trigonal Sn3Se4Te2 (space group No. 164), +1.6% uniaxial strain along [11-20], other dimensions held; r²SCAN+D3(BJ); lowest optical phonon frequency at Γ (imaginary shown as negative): 16.36 1/cm
tetragonal Re3Si4 (space group No. 139); PET-MAD-S 1.6 (machine-learned potential); volume per atom: 13 Å³/atom
tetragonal MgScNO (space group No. 123); RPA@r²SCAN; heat of formation: -2.5 eV atom⁻¹
hexagonal LuCuSi (space group No. 186); r2SCAN; volume per atom: 17 Å³/atom; vs experimental value: LuCuSi (P63/mmc): volume 17.33 Å³/atom (diffraction)
tetragonal BaTeSe2 (space group No. 99); PBEsol; heat of formation: -1.1 eV atom⁻¹
orthorhombic Y3SbSe2 (space group No. 71); r²SCAN+D3(BJ); calculated band gap: 0.0 eV
YNiP2 (space group I-4m2); optB88-vdW; lowest optical phonon frequency at Γ (imaginary shown as negative): 167.3 1/cm
cubic CaLiZrIn (space group No. 216); PBEsol; lowest optical phonon frequency at Γ (imaginary shown as negative): 127.4 1/cm
K5CuO2Te (space group P4/mmm); HSE06; calculated band gap: 2.5 eV
orthorhombic VCrPt4 (space group No. 47), +3% uniaxial strain along [010], other dimensions held; r2SCAN (remark: doubtful; without LO-TO splitting); maximum zone-center phonon frequency (no LO-TO splitting): 213 1/cm
tetragonal FeIr2Rh (space group No. 119), at 6 GPa; HISS; mean density of states in a window of roughly ±0.2 eV centred on EF: 0.393 states/eV per atom; spin polarization near EF: 8.30 %; max. atomic spin moment ms: 3.650 Bohr magnetons
TiIrNiZn (space group I-4m2); SevenNet-l3i5 (machine-learned potential) (remark: without LO-TO splitting); maximum zone-center phonon frequency (no LO-TO splitting): 193 1/cm
tetragonal LaRu2SiAs (space group No. 107), at 4 GPa; LDA; calculated band gap: 0.0 eV
monoclinic BeCu2GeSe3S (space group No. 8); PET-OMAD-S (machine-learned potential); heat of formation: -0.4 eV atom⁻¹
RhPdZnAl (space group P4mm), at 3 GPa; HSE06; mean density of states in a window of roughly ±0.2 eV centred on EF: 0.208 states/eV per atom; average band velocity magnitude at EF: 8.201 10⁵ m/s
rhombohedral Ca4TeSe3 (space group No. 166), on the lattice of Sr4TeSe3; PBEsol; lowest optical phonon frequency at Γ (imaginary shown as negative): 48.46 1/cm; mean electronic dielectric constant ε∞: 5.809; static refractive index n(0) averaged over directions: 2.410; signed birefringence (nε − nω): -0.009
BaSeI (space group Immm); PBEsol+D3(BJ) (remark: doubtful: it includes the strain energy of another functional's geometry); heat of formation: -1.8 eV atom⁻¹
rhombohedral Pb5S2Se3 (space group No. 166); LDA; Hill-averaged shear modulus GH: 35.68 GPa; aggregate Young's modulus Y (VRH): 89.65 GPa; elastic stiffness coefficient c11: 106.7 GPa; elastic stiffness coefficient c12: 30.59 GPa; elastic stiffness coefficient c13: 47.00 GPa
orthorhombic YAu (space group No. 63), on the lattice of YPd; HSE06; mean density of states in a window of roughly ±0.2 eV centred on EF: 0.595 states/eV per atom; average band velocity magnitude at EF: 4.484 10⁵ m/s
tetragonal GaAl4N5 (space group No. 82), at 2.5 GPa; PET-MAD-S 1.6 (machine-learned potential); volume per atom: 10 Å³/atom
Rb2TeBr5Cl (space group I4); PBEsol; heat of formation: -1.2 eV atom⁻¹
rhombohedral HgMn4S2Te3 (space group No. 160); r2SCAN (remark: not the ground state); magnetic moment per atom: 2.0 Bohr magnetons per atom
HfTi2Mg (space group P4/mmm); PET-MAD-S 1.6 (machine-learned potential); K0: 85 GPa
Sc2NbGaC (space group P4/mmm); HISS; elastic stiffness coefficient c33: 382.9 GPa; elastic stiffness coefficient c44: 94.58 GPa; ν_VRH: 0.203; longitudinal acoustic velocity (polycrystalline average): 7.329 km s⁻¹; transverse wave speed cT in a polycrystalline solid: 4.475 km s⁻¹; Debye temperature ΘD from the average sound velocity: 576.9 K